Simulation summary

When a freestanding sheet of α-germanium(II) selenide (2 layers thick) is calculated with HSE06, the conduction band minimum below the vacuum level is 3.36 eV. In the lab, GeSe (Pnma) shows an electron affinity of 4.27 eV (ionisation energy less the band gap).
When an In-on-Sn substitution in SnTiSe (P3m1) (11.1% In-doped) is calculated with PBE, the average DOS within approximately ±0.4 eV of the Fermi level is 0.622 states/eV per atom.
When Hf3NbN4 (C2/m) is calculated with PET-OMAD-S (machine-learned potential), the volume per atom is 11.2 Å3/atom.
We ran PBE+D3(BJ) on MoSeTe (P-3m1) and found that its calculated band-gap energy is 0.33 eV.
We ran r2SCAN on the (100) surface of CoTiSi (Pnma) (6.1 Å thick) and found that its vacuum work function is 4.70 eV.
We ran HSEsol on a freestanding sheet of ordered InTe₀.₅Se₀.₅ (Pmn2₁) (2 layers thick) and found that its ionisation energy is 5.78 eV.
We ran MACE-MPA-0+D3(BJ) (machine-learned potential) on AlInZnO₄ (Imma) and found that its G_VRH is 74.64 GPa and its Hill Young's modulus EH is 195.1 GPa.
We ran LDA on bronze-phase titanium(IV) oxide (remark: doubtful: it includes the strain energy of another functional's geometry) and found that its formation enthalpy is -3.42 eV/atom. Experiment gives TiO2 (rutile, P42/mnm) a formation enthalpy of -218 kcal/mol (298 K).
We ran HSE06 on the (110) surface of beta-mercury(II) sulfide (8.3 Å thick) and found that its calculated band-gap energy is 1.56 eV. When HgS (F-43m) is measured, the optical gap is 0.54 eV (film, absorption edge from transmission and reflection).
We ran LDA on ordered GeS₀.₅Te₀.₅ (Cm) and found that its calculated band-gap energy is 0.42 eV.
We ran LDA on the (112̄0) surface of CrTiC₂ (R3̄m) (8.8 Å thick) (remark: doubtful) and found that its vacuum work function is 4.73 eV.
When the (100) surface of MoMn (Cmmm) (6.2 Å film) is calculated with PBE, the magnetic moment per atom is 1.25 Bohr magnetons per atom.